Q: What does r2SCAN+rVV10 give for α-Zr(SO$_4$)$_2$?
A: The depth of the self-trapped hole's level is 2.34 eV and the hole self-trapping energy is 0.99 eV.

Task: estimate the r2SCAN result for a (01-1) slab of Ag$_8$Zn$_4$Sc$_3$NbF$_{28}$ [P1] (remark: perhaps lowered by a distortion).
Answer: surface energy 0.35 J/m2

Task: estimate the HSE06 result for ordered K$_{0.5}$Na$_{1.5}$Al$_2$Te$_3$ [C2/m].
Answer: calculated least direct gap 2.43 eV and calculated band gap with spin-orbit coupling 2.29 eV

Q: What does HSE06+D3 give for LuGa$_3$(NO$_2$)$_4$(NO$_3$)$_{16}$ [I-4]?
A: The calculated band gap with spin-orbit coupling is 3.89 eV, the density is 2.43 g/cm³ and the energy above competing phases is 3 meV/atom.

Task: estimate the r2SCAN result for Y7Rh3 [P63mc].
Answer: bulk modulus 62 GPa

Task: estimate the HSE06 result for AgZn3InS5 [P1].
Answer: calculated least direct gap 2.44 eV

Q: What does r2SCAN+rVV10 give for Sn$_2$GeO$_6$ [P4$_2$/mnm]?
A: The bulk modulus is 226 GPa.

Task: estimate the HSE06+D3 result for CuGeAsTe [R3m].
Answer: net moment 0.00 μB/atom

Q: What does r2SCAN+rVV10 give for Pt$_4$Cd$_3$In [I4/mmm]?
A: The density is 15.16 g/cm³, the energy above competing phases is 5 meV/atom, the cohesive energy is 4.34 eV/atom and the states at Fermi level is 0.22 per eV per atom.

Task: estimate the HSE06+D3 result for GaB$_{31}$N$_{32}$ [Imm2].
Answer: net moment 0.00 μB/atom

Q: What does r2SCAN give for perovskite DyGaO$_3$?
A: The binding energy of a hydrogen-like donor is 23.2 meV, the orbital radius of a hydrogen-like donor is 16.4 Å and the static permittivity that screens a point charge is 18.7.

Q: What does r2SCAN+rVV10 give for a (401) slab of Ta$_2$PtSe$_7$ [C2/m]?
A: The work function is 5.33 eV.

Experiment gives Y2Cl3 (C2/m) an optical gap of 1.14 eV (at room temperature, from optical reflectance, on a pressed powder).
Task: estimate the HSE06 result for Y$_2$Cl$_3$ [C2/m].
Answer: calculated least direct gap 1.32 eV and calculated band gap with spin-orbit coupling 1.24 eV

Q: What does r2SCANh give for InTi$_8$Nb$_8$Sb$_7$O$_{48}$ [P1]?
A: The calculated band gap is 2.96 eV.

Q: What does r2SCAN give for CdGa$_2$SnAs$_4$ [I-4]?
A: The bulk modulus is 63 GPa.

Task: estimate the r2SCAN result for a (130) slab of BaMgO$_2$ [Cmcm].
Answer: surface energy 0.76 J/m2

Task: estimate the r2SCAN+U result for Ni$_6$GeO$_8$ [Fm-3m].
Answer: net moment 0.00 μB/atom

Q: What does derived from HSE06, and from the study of self-trapping (r2SCAN, with the carrier's self-interaction removed), with any spin-orbit correction give for MgSn$_2$O$_5$ [Cmcm]?
A: The calculated band gap, with any spin-orbit shift, less the depth of the self-trapped hole's level is 1.51 eV.

Task: estimate the r2SCAN result for a neutral oxygen vacancy in Cu$_6$SnO$_8$ [Fm-3m] (O-rich).
Answer: defect formation energy 2.57 eV

Task: estimate the HSE06 result for Ba$_2$Y(BO$_3$)$_2$Cl [P2$_1$/m].
Answer: calculated band gap 5.81 eV

Task: estimate the r2SCAN result for Fe2P-type Pt2Ge [P-62m].
Answer: density 16.55 g/cm³, energy above competing phases 69 meV/atom, cohesive energy 5.44 eV/atom and states at Fermi level 0.19 per eV per atom

Q: What does the study of doping limits (r2SCAN+rVV10, against HSE06's band edges) give for In$_2$GeS [I-42d]?
A: The n-type doping limit below the conduction-band bottom is -0.64 eV and the p-type doping limit above the valence-band top is 0.41 eV.

Task: estimate the r2SCAN+rVV10 result for Heusler ThAu$_2$In.
Answer: net moment 0.00 μB/atom

When Lu2O3 (I213) is measured, the volume is 14.02 Å³/atom (diffraction).
Task: estimate the r2SCAN result for B-type Lu$_2$O$_3$.
Answer: volume 12.8 Å³/atom

Task: estimate the r2SCAN+rVV10 result for Ca3AsP2 [P-62m].
Answer: volume 24.6 Å³/atom

Task: estimate the PBEsol against the same mixture relaxed again result for melilite-type Ca$_2$ZnSi$_2$O$_7$ (compare: mixture).
Answer: energy in PBEsol above the mixture of its competing phases 12 meV per atom

Q: What does r2SCAN give for a (112) slab of HfMnSi [Pnma]?
A: The work function is 4.22 eV.

Q: What does the study of doping limits (r2SCAN+rVV10, against HSE06's band edges) give for Ca$_2$Ga$_2$O$_2$Se$_3$ [P-3m1]?
A: The n-type doping limit below the conduction-band bottom is -0.10 eV and the p-type doping limit above the valence-band top is -0.62 eV.

Task: estimate the r2SCAN result for a neutral nitrogen vacancy in low-pressure Mg$_3$BN$_3$.
Answer: change of the net moment by a vacancy 0.00 μB

Q: What does r2SCAN+U give for Co2GeO4 [Fd-3m]?
A: The density is 5.84 g/cm³ and the energy above competing phases is -14 meV/atom.

Q: What does r2SCAN give for CaPbAl4O8 [Imm2]?
A: The volume is 12.8 Å³/atom.

Task: estimate the r2SCAN+rVV10 result for AgCuIn2Se4 [I-4].
Answer: net moment 0.00 μB/atom